Simulation summary

According to GW (G0W0 from PBE), GaN (+3% biaxial strain in the (0001) plane) has a calculated band gap of 2.04 eV. Measurements on unstrained GaN (wurtzite, P63mc) find a band gap of 3.4 eV (at Γ).

According to r2SCAN meta-GGA, Na (space group Im-3m) has a volume of 38.5 Å³ per atom. Experiment gives Na (Im-3m) a volume of 39.49 Å³/atom (293 K, diffraction).

At the DFT (PBEsol) level, GaAlP2 (space group Cm) (remark: doubtful) shows an electron effective mass of 0.34 electron masses.

According to DFT (PBE), Ba3ZrHf2O9 (space group P4/mmm) (-0.5% biaxial strain in the (001) plane) has a calculated band gap of 3.32 eV.

According to DFT (PBEsol), GePb4C (space group Cm) has a density of states within about 0.2 eV of the Fermi level of 0.347 states/eV per atom.

According to DFT (PBE), BaSrAs (space group Imm2) has a density of 4.549 g/cm³, a mean distance to the nearest neighbour of 3.262 Å, a lattice constant a of 4.973 Å, a lattice constant b of 5.042 Å, a lattice constant c of 17.46 Å and a mean distance from the As site to its 9 nearest neighbours of 3.496 Å.

At the DFT (PBEsol) level, Cu5AuSn2 (space group Amm2) shows a formation energy of -0.03 eV per atom.

According to MACE-MPA-0 (machine-learned potential), Rh4Ti3Al (space group Im-3m) has a lowest optical phonon at the zone centre (negative if imaginary) of 53.08 cm⁻¹.

According to optB88-vdW, hexagonal Ge2Sb2Te5 (space group P-3m1) (remark: doubtful: the k-points may have missed a band edge, or a crossing of bands) has a calculated band gap of 0.43 eV. As measured, Ge2Sb2Te5 (P-3m1) has an optical gap of 0.5 eV (hexagonal).

According to DFT (PBE), CsCl-type LiAg (space group Pm-3m) has a volume of 16.0 Å³ per atom. Experiment gives it a volume of 15.90 Å³/atom (diffraction).

At the TASK level, K2NiO2 (space group I4/mmm) (-3.6% biaxial strain in the (001) plane) shows a magnetic moment of 0.40 μB per atom.

At the DFT (PBEsol) level, Ti5Mo2C3N4 (space group Cm) shows a lattice constant a of 13.10 Å, a lattice constant b of 3.003 Å, a lattice constant c of 7.395 Å, a density of 6.433 g/cm³, a mean distance to the nearest neighbour of 2.094 Å and a β of the conventional cell of 111.8 °.